Calculated properties

When InCl (No. 63) (under uniaxial strain of +1.2% in the [010] direction) is calculated with DFT (LDA), the computed bandgap energy is 0.79 eV. We ran rev-vdW-DF2 on Sn₂Ge₂SeTe₃ (No. 6) (-0.5% (001) biaxial strain) and found that its E_strain is 0.355 meV/atom and its average in-plane normal stress (+ tensile, − compressive) is -0.364 GPa. We ran DFT-PBE on MnO (No. 166) and found that its maximum site-projected spin moment is 4.043 μ_B. Measurements on it find an ordered moment of 4.61 μB (for Mn, 2 K, neutron powder diffraction). We ran PBEsol+D3(BJ) on NaCl-type GaTe (remark: doubtful: it includes the strain energy of another functional's geometry) and found that its ΔHf is -0.23 eV atom⁻¹. In experiments on GaTe (C2/m), the formation enthalpy is -78.8 kJ/mol (298 K, calorimetry). When Pb₂ZrTiO₆ (No. 25) (+2.25% biaxial strain parallel to (010), zero out-of-plane strain) is calculated with SCAN, the computed bandgap energy is 2.68 eV. When BiIn₂SbTe₆ (No. 160) (-1% (001) biaxial strain) is calculated with PBE+D3(BJ), the out-of-plane strain ε⊥ for the (001) orientation is 1.328 %. When In₂NiSn (No. 123) is calculated with PET-OMat-S (machine-learned potential), the lowest Γ-point phonon frequency excluding acoustic modes (imaginary reported as negative) is -50.19 cm^-1. When SnTe (No. 63) (under uniaxial strain of -0.5% in the [100] direction) is calculated with DFT (LDA) (remark: doubtful), the near-Fermi-level density of states (DOS, window half-width ≈ 0.2 eV) is 0.031 states/eV per atom.